Computed values

rock-salt lead selenide (Fm-3m, cubic) by rev-vdW-DF2 (remark: without LO-TO splitting) => highest zone-center phonon frequency 48 cm⁻¹ [measured: zone-centre TO phonon = 5.4 meV (far-infrared reflection)]
K4Nb6O17 (Pna21) by DFT-PBE (remark: without LO-TO splitting) => highest zone-center phonon frequency 886 cm⁻¹
tetragonal bismuth oxychloride by PBE+D3 (remark: without LO-TO splitting) => highest zone-center phonon frequency 465 cm⁻¹
wurtzite aluminum nitride by BLYP (remark: without LO-TO splitting) => highest zone-center phonon frequency 708 cm⁻¹ [measured: AlN (F-43m): highest zone-centre phonon = 646 cm⁻¹ (film, infrared spectroscopic ellipsometry)]
tetragonal Na3PS4 (P-421c) by PBEsol, harmonic, on the crystal relaxed again in that (remark: without LO-TO splitting) => highest zone-center phonon frequency 551 cm⁻¹ [measured: highest zone-centre phonon = 570 cm⁻¹ (powder, 100 K, Raman)]
zinc-blende aluminum antimonide by PET-OMat, harmonic, on a structure that the potential relaxed and DFT didn't (remark: without LO-TO splitting) => highest zone-center phonon frequency 304 cm⁻¹ [measured: highest zone-centre phonon = 319 cm⁻¹ (infrared reststrahlen reflectivity)]
rock-salt lithium bromide by r2SCAN+D3 (remark: without LO-TO splitting) => highest zone-center phonon frequency 178 cm⁻¹ [measured: LiBr (Fm-3m): highest zone-centre phonon = 171 cm⁻¹ (film, 295 K, far-infrared transmission minimum)]
B1 potassium iodide by r2SCAN0 (remark: without LO-TO splitting) => highest zone-center phonon frequency 100 cm⁻¹ [measured: KI (Fm-3m): highest zone-centre phonon = 101 cm⁻¹ (film, far-infrared transmission)]
T′-neodymium cuprate by vdW-DF-cx (remark: without LO-TO splitting) => highest zone-center phonon frequency 511 cm⁻¹ [measured: highest zone-centre phonon = 511 cm⁻¹ (tetragonal T' structure, single crystal, infrared reflectivity)]
zinc-blende AlP (F-43m) by PET-OMat, harmonic, on a structure that the potential relaxed and DFT didn't (remark: without LO-TO splitting) => highest zone-center phonon frequency 427 cm⁻¹ [measured: zone-centre TO phonon = 13.2 THz]
spinel zinc ferrite (Fd-3m, cubic) by r2SCAN+D4 (remark: without LO-TO splitting) => highest zone-center phonon frequency 637 cm⁻¹ [measured: highest zone-centre phonon = 647 cm⁻¹ (spinel, 300 K, Raman spectroscopy)]
powellite (calcium molybdate) by vdW-DF3-opt2 (remark: without LO-TO splitting) => highest zone-center phonon frequency 866 cm⁻¹ [measured: highest zone-centre phonon = 880 cm⁻¹ (scheelite, powder, Raman)]
TiS3 (P21/m) by r2SCAN+D4 (remark: without LO-TO splitting) => highest zone-center phonon frequency 573 cm⁻¹ [measured: highest zone-centre phonon = 562 cm⁻¹ (298 K, Ag mode, Raman)]
galena (lead sulfide) (Fm-3m, cubic) by rVV10 (remark: without LO-TO splitting) => highest zone-center phonon frequency 62 cm⁻¹ [measured: highest zone-centre phonon = 65 cm⁻¹ (at 300 K)]
ceria (CeO2) (Fm-3m) by optB86b-vdW (remark: without LO-TO splitting) => highest zone-center phonon frequency 430 cm⁻¹ [measured: highest zone-centre phonon = 462 cm⁻¹ (cubic fluorite, powder, Raman spectroscopy)]
scheelite YLF by DFT-HSE06 (remark: without LO-TO splitting) => highest zone-center phonon frequency 449 cm⁻¹ [measured: highest zone-centre phonon = 447 cm⁻¹ (Raman)]
ZB indium phosphide by revPBE+D3 (remark: without LO-TO splitting) => highest zone-center phonon frequency 302 cm⁻¹ [measured: highest zone-centre phonon = 306.9 cm⁻¹ (zinc blende (B3), confocal micro-Raman)]
cuprous chromite (CuCrO2) (R-3m, rhombohedral) by DFT-HSE06 (remark: without LO-TO splitting) => highest zone-center phonon frequency 714 cm⁻¹ [measured: highest zone-centre phonon = 702.7 cm⁻¹ (3-layer polytype, powder, Raman)]
NaCl-type barium oxide by r2SCAN+D4 (remark: without LO-TO splitting) => highest zone-center phonon frequency 106 cm⁻¹ [measured: highest zone-centre phonon = 146 cm⁻¹ (infrared TO mode)]
rock-salt rubidium chloride (Fm-3m, cubic) by DFT-r2SCAN (remark: without LO-TO splitting) => highest zone-center phonon frequency 117 cm⁻¹ [measured: RbCl (Fm-3m): highest zone-centre phonon = 118 cm⁻¹ (film, far-infrared transmission)]
spinel zinc gallate by PBE+D3 (remark: without LO-TO splitting) => highest zone-center phonon frequency 677 cm⁻¹ [measured: highest zone-centre phonon = 706 cm⁻¹ (powder, Raman)]
wolframite-type magnesium tungstate by DFT-r2SCAN (remark: without LO-TO splitting) => highest zone-center phonon frequency 921 cm⁻¹ [measured: highest zone-centre phonon = 916.8 cm⁻¹ (wolframite, highest Raman-active mode (Ag); infrared modes not listed, Raman spectroscopy)]
Sc3CrO6 (R-3, rhombohedral) by rVV10 (remark: without LO-TO splitting) => highest zone-center phonon frequency 664 cm⁻¹
zircon-type LuVO4 (I41/amd) by revPBE (remark: without LO-TO splitting) => highest zone-center phonon frequency 868 cm⁻¹ [measured: highest zone-centre phonon = 899 cm⁻¹ (Raman)]
chalcostibite copper antimony disulfide (Pnma, orthorhombic) by SCAN (remark: without LO-TO splitting) => highest zone-center phonon frequency 334 cm⁻¹ [measured: CuSbS2 (orthorhombic chalcostibite, Pnma): highest zone-centre phonon = 332 cm⁻¹ (film, Raman spectroscopy)]
AgAuTe4 (P2/c) by vdW-DF2 (remark: without LO-TO splitting) => highest zone-center phonon frequency 139 cm⁻¹ [measured: highest zone-centre phonon = 158 cm⁻¹ (300 K, polarized Raman)]
chalcopyrite silver gallium sulfide by vdW-DF3-opt2 (remark: without LO-TO splitting) => highest zone-center phonon frequency 345 cm⁻¹ [measured: highest zone-centre phonon = 368 cm⁻¹ (a transverse E mode)]
sulvanite (Cu3VS4) by vdW-DF3-opt2 (remark: without LO-TO splitting) => highest zone-center phonon frequency 436 cm⁻¹
URu2Si2 (I4/mmm, tetragonal) by PBE0 (remark: without LO-TO splitting) => highest zone-center phonon frequency 422 cm⁻¹ [measured: highest zone-centre phonon = 429.1 cm⁻¹ (body-centred tetragonal, single crystal, inelastic neutron scattering)]
wakefieldite-(Nd) (neodymium vanadate) by PBE+D3 (remark: without LO-TO splitting) => highest zone-center phonon frequency 876 cm⁻¹ [measured: highest zone-centre phonon = 871 cm⁻¹ (Raman)]
inverse spinel magnesium ferrite (Imma, orthorhombic) by rev-vdW-DF2 (remark: without LO-TO splitting) => highest zone-center phonon frequency 617 cm⁻¹
Nb2CAs MAX phase (P63/mmc) by B3LYP (remark: without LO-TO splitting) => highest zone-center phonon frequency 585 cm⁻¹